Calculated properties

ilmenite-type sodium bismuthate(V) was studied in DD-RSH-CAM with spin-orbit coupling, where its theoretical bandgap equals 3.59 eV. Experiment gives NaBiO3 (R-3) a band gap of 2.53 eV.
CaAg2O4 (I41/a) was studied in HSE06, where its theoretical bandgap equals 2.48 eV.
barium zinc oxysulfide (BaZnOS) (P63mc) was studied in r2SCAN, where its theoretical bandgap equals 2.88 eV. As measured, BaZnOS (Cmcm) has a band gap of 3.9 eV (powder, diffuse reflectance).
Within HSE06, germanium(IV) sulfide (GeS2) (I-42d) is found to have a theoretical bandgap of 3.70 eV. When GeS2 (phase not stated) is measured, the band gap is 3.4 eV.
Within r2SCAN, Co3Ir7 (C2/m) is found to have a theoretical bandgap of 0.00 eV.
Within r2SCAN+rVV10, LaPt4Ga6 (P-6m2) is found to have a theoretical bandgap of 0.00 eV.
Ba2Al2I (P63/mmc) was studied in r2SCAN, where its theoretical bandgap equals 0.00 eV.
Li2SrGeS4 (I-42m) was studied in HSE06, where its theoretical bandgap equals 3.24 eV. Experimentally, Li2SrGeS4 (I-42m) has a band gap of 3.75 eV (tetragonal).
MgAs2O6 (P-31m) was studied in r2SCAN, where its theoretical bandgap equals 4.05 eV.
Within PBEsol, Y4ZnN3 (P63/mmc) is found to have a theoretical bandgap of 0.00 eV.
SmNb2N4 (Cmcm) was studied in HSE06 (remark: 4f levels left out), where its theoretical bandgap equals 0.00 eV.
Within HSE06+D3, BaMgTe2O7 (Ama2) is found to have a theoretical bandgap of 4.09 eV.
Within DD-r2SCANH with spin-orbit coupling, Rb3Ca2F7 (I4/mmm) is found to have a theoretical bandgap of 11.82 eV.
Sc15Ta16O60(AsO4) (C2) was studied in HSE06, where its theoretical bandgap equals 4.29 eV.
BiGaO2 (P63/mmc) was studied in r2SCAN, where its theoretical bandgap equals 0.00 eV.
CaGe (Cmcm) was studied in r2SCAN, where its theoretical bandgap equals 0.00 eV.
Within r2SCAN, CaGeN (P-3m1) is found to have a theoretical bandgap of 0.00 eV.
KSbTeO6 (Imma) was studied in HSE06, where its theoretical bandgap equals 2.98 eV.
Within HSE06, W3MoSe8 (P-6m2) is found to have a theoretical bandgap of 1.43 eV.
Pb8Zr7TiO24 (Pm-3m) was studied in r2SCANh, where its theoretical bandgap equals 3.49 eV.
Within r2SCAN+rVV10, CsBiCl4 (C2/c) is found to have a theoretical bandgap of 4.01 eV.
Mg3Al4Ir(HPO4)4(PO4)4·8H2O (P1) was studied in HSE06, where its theoretical bandgap equals 3.52 eV.
Hg2TeS (P3m1) was studied in HSE06, where its theoretical bandgap equals 0.00 eV.
SrAg2GeTe4 (I222) was studied in HSE06, where its theoretical bandgap equals 0.00 eV.
NaLa3GeMo3O16 (P-4) was studied in HSE06, where its theoretical bandgap equals 4.65 eV.
K2MnF8 (Pnma) was studied in HSE06, where its theoretical bandgap equals 2.05 eV.
Ag16In8Al8Se31S (P1) was studied in HSEsol, where its theoretical bandgap equals 1.54 eV.
Na2CdSnS4 (I-4) was studied in HSE06, where its theoretical bandgap equals 3.02 eV.
BaSrTa2O7 (Immm) was studied in HSE06, where its theoretical bandgap equals 3.75 eV.
Co8MnRh15S32 (R-3m) was studied in HSE06, where its theoretical bandgap equals 0.37 eV.
Within HSE06, Bi6MoO12 (R-3) is found to have a theoretical bandgap of 2.68 eV.
K2Sr(CO3)2 (R-3m) was studied in HSE06, where its theoretical bandgap equals 5.79 eV.